HfLi₂O₃ (C2/c) by HSE06 → calculated E_g (direct) 6.09 eV, calculated SOC-corrected band gap 5.96 eV
Ca₃MoN₄ (Pmn2₁) by HSE06 → calculated E_g (direct) 3.75 eV, density ρ 3.45 g/cm³, decomposition energy ΔE_d (compound minus competing phases) -66 meV per atom
Ga₂GeTe (I4̄2d) by HSE06 → calculated E_g (direct) 1.13 eV, calculated SOC-corrected band gap 0.95 eV
Ge₃SiTe₄ (Pmn2₁) by HSE06 → calculated E_g (direct) 0.50 eV
O₆Rb₂TeTi (R3) by HSE06 → calculated E_g (direct) 3.95 eV
Ag2InGaS4 (I-4) by HSE06 → calculated E_g (direct) 1.86 eV, calculated SOC-corrected band gap 1.85 eV
Bi₆O₁₂W (R3̄) by r2SCAN → calculated E_g (direct) 2.96 eV
AgGaSSe (Cc) by HSE06+D3 → calculated E_g (direct) 1.92 eV, calculated SOC-corrected band gap 1.90 eV, density ρ 5.37 g/cm³, decomposition energy ΔE_d (compound minus competing phases) 3 meV per atom; vs experiment: AgGaSSe (alloy, I-42d): band gap = 2.33 eV (nanostructure, UV-vis absorption edge extrapolation)
BeIn₂N₄Si (I4̄2m) by HSE06 → calculated E_g (direct) 2.51 eV, calculated SOC-corrected band gap 2.50 eV
CoFe₄O₈Zn (F4̄3m) by HSE06 → calculated E_g (direct) 2.31 eV
LiErO2 (P21/c) by HSE06 (remark: 4f levels left out) → calculated E_g (direct) 5.81 eV, calculated SOC-corrected band gap 5.78 eV
Al₂Te₆Zn₃ (R3) by HSE06 → calculated E_g (direct) 2.54 eV, calculated SOC-corrected band gap 2.25 eV
Cs₂GeTe₄ (Pnma) by HSE06 → calculated E_g (direct) 1.02 eV, calculated SOC-corrected band gap 0.92 eV
Al₅Sb₃Te₃ (Pmm2) by HSE06 → calculated E_g (direct) 1.57 eV, calculated SOC-corrected band gap 1.43 eV
Cl₂KNa (R3̄m) by HSE06 → calculated E_g (direct) 6.44 eV
SrSiO3 (Pm-3m) by HSE06 → calculated E_g (direct) 5.53 eV, density ρ 5.59 g/cm³, decomposition energy ΔE_d (compound minus competing phases) 310 meV per atom; vs experiment: SrSiO3 (monoclinic, C2/c): density = 3.65 g/cm³